Computed values

* BaCuZnAl [R3m]: DFT (PBEsol) (remark: without LO-TO splitting) maximum zone-center phonon frequency (no LO-TO splitting) 311 cm-1
* RbPbTlBr6 [P312], -0.75% biaxial strain in the (11-20) plane: DFT (PBEsol) (remark: without LO-TO splitting) maximum zone-center phonon frequency (no LO-TO splitting) 146 cm-1
* Ag2CuZn [P4mm]: HSE06 hybrid DFT (remark: without LO-TO splitting) maximum zone-center phonon frequency (no LO-TO splitting) 182 cm-1
* BeZn5S4Se2 [P3m1]: r2SCAN meta-GGA (remark: without LO-TO splitting) maximum zone-center phonon frequency (no LO-TO splitting) 587 cm-1
* In2AlP2As [I-4m2]: SG4 (remark: without LO-TO splitting) maximum zone-center phonon frequency (no LO-TO splitting) 399 cm-1
* AlAgSeS [P3m1]: DFT (PBEsol) (remark: without LO-TO splitting) maximum zone-center phonon frequency (no LO-TO splitting) 440 cm-1
* α-O [C2/m]: PBEsol+D3(BJ) (remark: without LO-TO splitting) maximum zone-center phonon frequency (no LO-TO splitting) 1603 cm-1
* rutile NbO2, on the lattice of MoO2: r2SCAN meta-GGA (remark: without LO-TO splitting) maximum zone-center phonon frequency (no LO-TO splitting) 659 cm-1
* NbMoSe3Te [P3m1]: rVV10 (remark: without LO-TO splitting) maximum zone-center phonon frequency (no LO-TO splitting) 312 cm-1
* Ru2HfGe2 [I4/mmm]: HSE06 hybrid DFT (remark: without LO-TO splitting) maximum zone-center phonon frequency (no LO-TO splitting) 325 cm-1
* CaCu2SiTe4 [I-42m]: r2SCAN meta-GGA (remark: without LO-TO splitting) maximum zone-center phonon frequency (no LO-TO splitting) 353 cm-1
* K2Li2ThO4 [C2/m]: DFT (PBEsol) (remark: without LO-TO splitting) maximum zone-center phonon frequency (no LO-TO splitting) 563 cm-1
* GaAl2P2As [P3m1], at 0.5 GPa: DFT (PBEsol) (remark: without LO-TO splitting) maximum zone-center phonon frequency (no LO-TO splitting) 435 cm-1
* TiMoCN [Pmm2]: DFT (PBEsol) (remark: without LO-TO splitting) maximum zone-center phonon frequency (no LO-TO splitting) 669 cm-1
* alpha-HgS, +3% biaxial strain in the (0001) plane: r2SCAN+D3(BJ) (remark: without LO-TO splitting) maximum zone-center phonon frequency (no LO-TO splitting) 343 cm-1 [observed: unstrained HgS (cinnabar, P3121): highest zone-centre phonon 347.6 cm⁻¹ (powder, Raman spectroscopy)]
* Ca2Ni3 [P-3m1], on the lattice of Sr2Ni3: DFT (PBEsol) (remark: without LO-TO splitting) maximum zone-center phonon frequency (no LO-TO splitting) 267 cm-1
* Cd4S2SeTe [C2/m]: PET-OMat-S (machine-learned potential) (remark: without LO-TO splitting) maximum zone-center phonon frequency (no LO-TO splitting) 207 cm-1
* Sr2PtAl [R3m], +1% uniaxial strain along [11-20]: r2SCAN meta-GGA (remark: without LO-TO splitting) maximum zone-center phonon frequency (no LO-TO splitting) 298 cm-1
* Rb2ZrCl2I4 [C2/m], +0.5% biaxial strain in the (001) plane: DFT (PBEsol) (remark: without LO-TO splitting) maximum zone-center phonon frequency (no LO-TO splitting) 309 cm-1
* HfTiSe2Te2 [Pm], +1.5% biaxial strain in the (100) plane, other dimensions held: rVV10 (remark: without LO-TO splitting) maximum zone-center phonon frequency (no LO-TO splitting) 242 cm-1
* MgCd4S5 [R3m], -3.6% biaxial strain in the (11-20) plane, other dimensions held: r2SCAN meta-GGA (remark: without LO-TO splitting) maximum zone-center phonon frequency (no LO-TO splitting) 405 cm-1
* LiCuSc2S4 [I-42m], on the lattice of LiCuSc2Se4: r2SCAN meta-GGA (remark: without LO-TO splitting) maximum zone-center phonon frequency (no LO-TO splitting) 304 cm-1
* SrMgLa2 [Fm-3m]: HSE06 hybrid DFT (remark: without LO-TO splitting) maximum zone-center phonon frequency (no LO-TO splitting) 155 cm-1
* LiMgLaPd2 [I-4m2], +1.6% uniaxial strain along [100], other dimensions held: DFT (PBEsol) (remark: without LO-TO splitting) maximum zone-center phonon frequency (no LO-TO splitting) 381 cm-1
* AcSBr [P4/nmm], +1.2% uniaxial strain along [001]: DFT (PBEsol) (remark: without LO-TO splitting) maximum zone-center phonon frequency (no LO-TO splitting) 253 cm-1
* rock-salt InN [Fm-3m], -1.5% uniaxial strain along [110]: r2SCAN meta-GGA (remark: without LO-TO splitting) maximum zone-center phonon frequency (no LO-TO splitting) 309 cm-1 [observed: InN (F-43m): highest zone-centre phonon 457 cm⁻¹ (film, Raman scattering)]
* Sc2ZnAl3 [R-3m], +1.5% biaxial strain in the (0001) plane: r2SCAN meta-GGA (remark: without LO-TO splitting) maximum zone-center phonon frequency (no LO-TO splitting) 425 cm-1
* NbSi2C3 [I-4m2]: r2SCAN meta-GGA (remark: without LO-TO splitting) maximum zone-center phonon frequency (no LO-TO splitting) 791 cm-1
* YScSe2 [P4/mmm]: PET-OMat-S (machine-learned potential) (remark: without LO-TO splitting) maximum zone-center phonon frequency (no LO-TO splitting) 223 cm-1
* Cu3AsSe3S [R3m], at 2 GPa: DFT (PBEsol) (remark: without LO-TO splitting) maximum zone-center phonon frequency (no LO-TO splitting) 324 cm-1
* CdBr2 [P3m1]: HSE06+D3(BJ) (remark: without LO-TO splitting) maximum zone-center phonon frequency (no LO-TO splitting) 187 cm-1
* LiAuH2 [R-3m], -1% uniaxial strain along [11-20]: PBEsol+D3 (remark: without LO-TO splitting) maximum zone-center phonon frequency (no LO-TO splitting) 2032 cm-1